Computed values

PBE run on trigonal AlTi₂Ga₃O₉ (No. 164) (remark: doubtful) finished: directionally averaged hole effective mass (harmonic mean) = 0.857 mₑ
r2SCAN+D3(BJ) run on InBP2 (P3m1) finished: calculated band gap = 0.00 eV
PBEsol run on orthorhombic ordered Ga₀.₅Al₀.₅N (No. 46) finished: ΔE vs. R3m order = -1.412 meV atom⁻¹
PBEsol run on Ce2SrPbO6 (R3), -3% biaxial strain in the (11-20) plane, other dimensions held finished: directionally averaged hole effective mass (harmonic mean) = 2.781 mₑ, strain energy = 22.75 meV atom⁻¹, avg. in-plane stress (+ = tension) = -7.521 GPa
PBEsol run on rhombohedral ordered Ga₀.₅Al₀.₅Sb (No. 160) finished: lattice parameter along the a axis = 4.339 Å, lattice parameter c = 21.25 Å, theoretical density = 4.893 g cm⁻³, average nearest-neighbour interatomic distance = 2.652 Å, shortest Sb nearest-neighbour distance = 2.649 Å, longest center-to-vertex distance in the Sb coordination polyhedron = 2.668 Å
r2SCAN run on Nb6SiC2N3 (Amm2) finished: mean atomic volume = 12.1 Å^3/atom
PET-OMat-S (machine-learned potential) run on SnGeBiSb3Te8 (Pm) finished: mean atomic volume = 32.1 Å^3/atom
HSE03 run on cubic BaF₂ (No. 225) finished: calculated minimum direct energy gap = 8.662 eV; vs measured: smallest direct gap 11.0 eV (far-UV reflectance)
PET-OMAD-S (machine-learned potential) run on trigonal Nb₃Ta₂Ti₃C₄ (No. 156), +3.6% biaxial strain in the (0001) plane finished: mean atomic volume = 14.1 Å^3/atom
PBEsol run on L10 PtNi (No. 123), spins alternating (001) planes (remark: doubtful) finished: density of states N(E) averaged over approximately EF ± 0.4 eV = 1.725 states/eV per atom
PET-OMat-S (machine-learned potential) run on monoclinic InSr₂SbN₄ (No. 12), -0.75% biaxial strain in the (001) plane finished: mean atomic volume = 14.7 Å^3/atom
PBEsol run on MgHgSe2 (R3m) finished: mean atomic volume = 27.5 Å^3/atom
PBEsol run on TaVMoSi6 (P2) finished: density of states N(E) averaged over approximately EF ± 0.2 eV = 0.405 states/eV per atom
PBEsol run on rhombohedral Al₂CS (No. 160) finished: lowest optical phonon frequency at Γ (imaginary shown as negative) = 143.5 cm^-1, average ε∞ = 7.203
HSE06@PBE run on tetragonal PdLi₂H₄ (No. 139) finished: calculated band gap = 2.09 eV
LDA run on monoclinic PbSi₃C₂Ge₂ (No. 8) finished: E_form = 0.34 eV/atom
PET-OMat-S (machine-learned potential) run on monoclinic FeNaO₂ (No. 12) finished: mean atomic volume = 11.0 Å^3/atom; vs measured: FeNaO2 (Pna21): volume 13.60 Å³/atom (diffraction)
MACE-MPA-0 (machine-learned potential) run on orthorhombic MoCr₃N₂ (No. 44) finished: lowest optical phonon frequency at Γ (imaginary shown as negative) = 94.50 cm^-1
PBE run on CuMgO2 (P4/mmm) (remark: doubtful: it includes the strain energy of another functional's geometry) finished: E_form = -1.21 eV/atom
PBE run on tetragonal Ga₃Co (No. 136), -0.5% uniaxial strain along [001] (remark: doubtful: the average over energy may be far from the value at the Fermi level itself, and can even change the other way) finished: density of states N(E) averaged over approximately EF ± 0.4 eV = 0.385 states/eV per atom
PET-OMat-S (machine-learned potential) run on orthorhombic Al₃PAs₂ (No. 44) finished: polycrystalline shear modulus in the Voigt-Reuss-Hill approximation = 41.38 GPa, VRH Young's modulus = 104.1 GPa, Poisson's ratio from the Hill-averaged bulk and shear moduli = 0.258, Vickers hardness HV from an empirical formula = 6.248 GPa, polycrystalline P-wave velocity = 6.292 km s⁻¹, transverse sound velocity vt of the polycrystalline aggregate = 3.593 km s⁻¹
PBEsol run on La4Zr3O12 (R-3) finished: lowest optical phonon frequency at Γ (imaginary shown as negative) = 71.44 cm^-1
optB86b-vdW run on tetragonal Cu₄LiPAs₂ (No. 123), at 12 GPa finished: density of states N(E) averaged over approximately EF ± 0.2 eV = 0.306 states/eV per atom
PET-MAD-S 1.6 (machine-learned potential) run on HfSiGe2 (R3m) finished: mean atomic volume = 24.8 Å^3/atom
PBE run on monoclinic IrRu₃O₈ (No. 12) (remark: doubtful: it includes the strain energy of another functional's geometry) finished: E_form = -0.98 eV/atom
HSE06@PBE run on orthorhombic HgPNI₂ (No. 38), at 2 GPa finished: calculated minimum direct energy gap = 1.820 eV
vdW-DF-cx run on Si3Ge5 (P-43m), -1% biaxial strain in the (001) plane finished: calculated minimum direct energy gap = 0.461 eV
LDA run on willemite-II Si₃N₄, +2% uniaxial strain along [111] finished: strain energy = 5.723 meV atom⁻¹, tension-positive uniaxial stress = 9.876 GPa
LDA run on AlBN2 (P3m1), +1.5% biaxial strain in the (0001) plane finished: calculated minimum direct energy gap = 4.500 eV
Tersoff (force field) run on trigonal GeSi₂ (No. 156), -1.6% biaxial strain in the (11-20) plane finished: lowest optical phonon frequency at Γ (imaginary shown as negative) = 103.7 cm^-1
PBE+D3(BJ) run on hexagonal ordered Ge₀.₅Si₀.₅C (No. 187) finished: calculated band gap = 1.34 eV
PBE run on tetragonal NbBiSr₂O₆ (No. 123), at 20 GPa finished: density of states N(E) averaged over approximately EF ± 0.2 eV = 0.159 states/eV per atom